Relaxed structures from a DFT study of α-Ga2O3 (R-3c) with In on 3.12% of the Ga sites (1.3×10²¹ cm⁻³); periodic array of neutral dopants, at the undoped r2SCAN lattice

They can include metastable forms, forms that only their symmetry keeps from distorting, and reference structures, such as a clean host or a free molecule. Many lattices were held, and may come from another functional.

A doped cell (31 Ga, 1 In and 48 O atoms), relaxed in r2SCAN on the undoped crystal's lattice:
80
Lattice="4.9855 8.6352 0 4.9855 -8.6352 0 -4.9855 -2.8784 -8.9624" pbc="T T T"
Ga 0.007 -8.639 -8.664
Ga -2.496 -4.321 -8.664
Ga 2.495 -4.313 -8.664
Ga 0.002 -0.001 -8.658
O 0.983 -10.084 -7.847
O 0.756 -7.066 -7.838
O -1.509 -5.757 -7.836
O 3.464 -5.747 -7.822
O 0.758 -4.449 -7.837
O -1.739 -2.764 -7.822
O 3.257 -2.745 -7.846
O 0.989 -1.434 -7.841
O -1.734 -0.139 -7.842
O 3.265 -0.127 -7.822
O 0.749 1.571 -7.841
O 0.751 4.191 -7.847
Ga 2.491 -7.205 -7.026
Ga 0.01 -2.878 -7.026
Ga 4.987 -2.879 -7.018
Ga 2.489 1.445 -7.026
Ga 0.002 -5.757 -6.424
Ga -2.489 -1.452 -6.434
Ga 2.504 -1.432 -6.434
Ga -0.009 2.882 -6.434
O 1.749 -8.52 -5.632
O 1.731 -5.886 -5.584
O -0.751 -4.195 -5.583
O 4.228 -4.184 -5.603
O 1.52 -2.863 -5.63
O -0.751 -1.567 -5.607
O 4.236 -1.57 -5.602
O 1.735 0.131 -5.605
O -0.979 1.434 -5.607
O 4.011 1.444 -5.584
O 1.722 2.745 -5.631
O 1.512 5.752 -5.603
Ga 2.497 -4.296 -4.786
Ga 0.001 -0.001 -4.778
Ga 5.005 -0.014 -4.787
Ga 2.475 4.308 -4.787
Ga 2.535 -7.21 -4.211
Ga 4.988 -2.879 -4.183
Ga -0.007 -2.837 -4.21
Ga 2.463 1.41 -4.21
O 3.487 -8.652 -3.367
O 3.241 -5.628 -3.357
O 5.937 -4.308 -3.351
O 1.064 -4.188 -3.397
O 0.765 -1.292 -3.367
O 3.48 0.007 -3.356
O 5.816 1.173 -3.399
O 0.738 1.306 -3.367
O 3.097 3.012 -3.398
O 3.256 5.618 -3.356
O 3.275 -2.987 -3.349
O 5.75 -1.343 -3.349
In 4.987 2.877 -2.617
Ga 4.98 -5.761 -2.538
Ga 2.494 -1.432 -2.537
Ga 7.488 -1.444 -2.538
Ga 2.529 -4.287 -1.935
Ga 0.002 0 -1.945
Ga 4.997 -0.047 -1.935
Ga 2.45 4.33 -1.935
O 4.233 -7.068 -1.12
O 4.244 -4.447 -1.108
O 1.735 -2.741 -1.111
O 6.716 -2.74 -1.108
O 4.001 -1.452 -1.108
O 1.737 -0.132 -1.121
O 6.733 -0.132 -1.112
O 4.236 1.506 -1.07
O 1.507 2.871 -1.112
O 6.55 2.912 -1.069
O 4.175 4.214 -1.07
O 4.006 7.197 -1.121
Ga 4.987 -2.88 -0.282
Ga 2.492 1.429 -0.29
Ga 7.489 1.44 -0.289
Ga 4.98 5.763 -0.289
